Simulation summary

## monoclinic Al5NiTaTi in #3
DFT-r2SCAN results
volume: 15.0 Å³/atom

## trigonal Al6Cu3Ru in #156
SevenNet-0 (machine-learned potential) results
remark: without LO-TO splitting
highest optical phonon frequency at Γ: 358 cm⁻¹

## rhombohedral NiPt in #166, ferromagnetic configuration
DFT-r2SCAN results
theoretical energy gap: 0.00 eV
observed: Pt0.5Ni0.5 (alloy, disordered fcc, Fm-3m): band gap 0 eV (a metal, no gap)

## tetragonal AsNi5Tl in #123
DFT (LDA) results
volume: 12.5 Å³/atom

## rhombohedral AuGa3Zr2 in #166
MN12-SX results
theoretical energy gap: 0.00 eV

## R-Nb2O5 in C2/m, +2.4% uniaxial strain along [001]
DFT (LDA) results
volume: 14.2 Å³/atom
observed: unstrained Nb2O5 (C2/m): volume 14.64 Å³/atom (diffraction)

## Y4O3 in I4/mmm
DFT-r2SCAN results
lattice parameter a: 4.770 Å
c-axis lattice parameter: 10.08 Å
ρ: 5.843 g cm⁻³
mean nearest-neighbour (NN) spacing: 2.387 Å

## trigonal GeSeZn in #156
OFR2 results
ΔEf: -0.04 eV/atom

## triclinic C4H8N10O8 in #2
r2SCAN+D3(BJ) results
remark: doubtful
CBM effective mass: 4.40 m0

## tetragonal Al10NbNi2TaTi2 in #139
optB86b-vdW results
electronic DOS in a window of about ±0.4 eV centered on the Fermi energy: 0.781 states/eV per atom
near-EF spin polarization: 2.08 %
maximum site-projected spin moment: 0.355 Bohr magnetons

## tetragonal AgF4Sc in #123
DFT (LDA) results
theoretical energy gap: 2.35 eV

## trigonal HfIn3Rh8 in #156
r2SCAN+SOC results
volume: 16.3 Å³/atom

## Ti5V2 in I4/mmm
DFT-PBEsol results
volume: 15.6 Å³/atom

## rhombohedral Al3GaMg2O8 in #160, +2.4% isotropic strain within the (10-10) plane
DFT-PBEsol results
CBM effective mass: 0.33 m0

## Cd2InSbO6 in R3, +1.5% uniaxial strain along [0001]
DFT-HSE06 results
theoretical energy gap: 2.34 eV

## orthorhombic Al3Au5 in #65, in the Pt5Al3 lattice
DFT-HSE06 results
theoretical energy gap: 0.00 eV